[PBEsol] elpasolite Cs2KAlF6 [Fm-3m]: volume = 17.2 Å³ per atom
[SCAN+rVV10] KN3 [R-3m]: volume = 19.5 Å³ per atom [experiment: KN3 (I4/mcm): volume = 16.62 Å³/atom (diffraction)]
[SevenNet-l3i5 (machine-learned potential)] CaLaCu [Cmcm]: volume = 30.4 Å³ per atom
[r²SCAN] Na₂Cd₂SSe₂ [No. 12]: volume = 26.8 Å³ per atom
[optB88-vdW] Hf4Ti4BiAsSb2 [Amm2]: volume = 20.2 Å³ per atom
[PBEsol] BaSrAuSb [No. 216]: volume = 31.4 Å³ per atom
[PBEsol] Pt₂CuAl [No. 139]: volume = 13.6 Å³ per atom
[rVV10] hexagonal boron nitride, uniaxial strain ∥ [1-100]: -1.5%: volume = 9.0 Å³ per atom [experiment: unstrained BN (P63/mmc): volume = 9.04 Å³/atom (diffraction)]